Simulation summary

At the B3LYP level, a (11-20)-oriented Al2AsBi surface [P3m1, no. 156] (film 6.4 angstroms in thickness) shows a theoretical band gap of 1.30 eV.
At the PBE level, a (110) film of HfPd2 (about 10 Å thick, with Mg for the outermost Pd) shows a theoretical band gap of 0.00 eV.
At the HSE06@PBE level, the (001) surface of ZnWO4 [P2/c] (7.5 Å film) shows a theoretical band gap of 4.61 eV.
According to LDA, an atomically thin sheet of PtS2 [P-3m1, no. 164] (3L) has a theoretical band gap of 0.49 eV. In experiments on PtS2 (1T layered, P-3m1), the band gap is 1.03 eV (few layers, film, 3.8 nm, 77 K, STS).
At the RPBE level, a (11-20)-oriented TaCu surface [R-3m, no. 166] (film 8.3 angstroms in thickness) shows a theoretical band gap of 0.00 eV.
According to HSE06, Mg2CdZn3S3Se3 [P31m, no. 157] has a theoretical band gap of 2.39 eV.
At the PBEsol level, Cs4Cd3PbBr12 [Im-3m, no. 229] shows a theoretical band gap of 1.80 eV.
At the HSE06@PBE level, ordered Hf0.5Zr0.5S2 [C2/m, no. 12] shows a theoretical band gap of 1.90 eV.
According to HSEsol, GaInO3 [R3, no. 146] has a theoretical band gap of 3.22 eV. In the lab, GaInO3 (β-Ga2O3 type, C2/m) shows a band gap of 3.3 eV (approximate).
According to HSE06@PBE, zinc-blende ZnS has a theoretical band gap of 3.32 eV. As measured, it has a band gap of 3.67 eV (sphalerite).
According to PBEsol, a (11-20)-oriented PdNiSi4 surface [R-3m, no. 166] (film 3.9 angstroms in thickness) has a theoretical band gap of 0.00 eV.
At the HSE06@PBE level, SnO2 [P3121, no. 152] shows a theoretical band gap of 3.33 eV. When SnO2 (phase not stated) is measured, the band gap is 3.6 eV (macroscopic bulk).
According to HSE06@PBE, the (001) facet of galena (PbS) (film 8.9 angstroms in thickness) has a theoretical band gap of 1.48 eV. In experiments on bulk PbS (galena, Fm-3m), the band gap is 0.4 eV.
At the LDA level, Au3CuBi2In2Sn [P3m1, no. 156] shows a theoretical band gap of 0.00 eV.
According to PBEsol, a (100)-oriented ordered SnS0.5Se0.5 surface [Pmn21, no. 31] (film 6.2 angstroms in thickness) has a theoretical band gap of 0.64 eV.
According to r2SCAN+rVV10, In4GaAs5 [Cm] (remark: doubtful: so small a gap may close between the k-points) has a theoretical band gap of 0.02 eV. Experimentally, Ga0.2In0.8As (alloy, F-43m) has a band gap of 0.51 eV (film, 300 K, direct, epitaxial single crystal on (100) GaAs, n = 1e17 to 1e18 cm-3, electroreflectance).
At the optB86b-vdW level, a (110)-oriented face-centered cubic Hf surface (film 4.7 angstroms in thickness) shows a theoretical band gap of 0.00 eV. In experiments on bulk Hf (P63/mmc), the band gap is 0 eV (a metal, no gap).
At the HSE06@PBE level, ordered Ge0.75Si0.25 [P63mc, no. 186] shows a theoretical band gap of 0.90 eV.
At the PBE level, a (110)-oriented Ta5As4 surface [I4/m, no. 87] (film 13.8 angstroms in thickness) shows a theoretical band gap of 0.00 eV.
According to r2SCAN, a (010)-oriented Mg2Cu surface [Fddd, no. 70] (film 6.7 angstroms in thickness) has a theoretical band gap of 0.00 eV. Experiment gives bulk Mg2Cu (Fddd) a band gap of 0 eV (metallic, no gap).
According to LDA, a (100)-oriented BaCoNiAs2 surface [I-4m2, no. 119] (film 4.0 angstroms in thickness) has a theoretical band gap of 0.00 eV.
According to optB86b-vdW, a (110)-cut slab of MnCo2Si (≈8 Å thick, Co → Rh substitution at the outermost Co sites) has a theoretical band gap of 0.00 eV.
According to r2SCAN+D3(BJ), a sheet of La2GeBr2 [R-3m] (2 layers) has a theoretical band gap of 0.65 eV.
According to PBEsol, alpha-quartz SiO2 [P3221] has a theoretical band gap of 5.65 eV. Experiment gives it a band gap of 9.0 eV (quartz, approximate).